TiRhCoGe in R3m, ε_biax = -1.6% in the (0001) plane / GGA-PBEsol / magnetic moment per atom 0.00 Bohr magnetons per atom
PbFBr in Cmcm / DFT-LDA (remark: doubtful) / reciprocal of the direction-averaged inverse hole effective mass 0.552 m₀
Ca3TaO6 in C2/m, +4.5% biaxial strain in the (100) plane, other dimensions held / GGA-PBEsol / density of states within about 0.2 eV of the Fermi energy 0.945 states/eV per atom / energy difference ΔE with respect to the unstrained lattice 42.69 meV/atom / mean in-plane stress σ_∥ (positive = tensile) 10.46 GPa
YVO₄ in I4₁/amd / MACE-MPA-0 (machine-learned potential) / elastic stiffness constant C44 41.51 GPa / VRH Poisson's ratio 0.340 / polycrystalline longitudinal elastic wave velocity v_l 6.946 km s⁻¹ / aggregate shear-wave velocity V_S 3.423 km s⁻¹ / Debye temperature Θ_D from the average sound velocity 475.3 K [expt.: C44 = 48.2 GPa (zircon, 300 K, ultrasonic); YVO4 (I41/amd): Poisson's ratio = 0.33 (single crystal, Nd-doped)]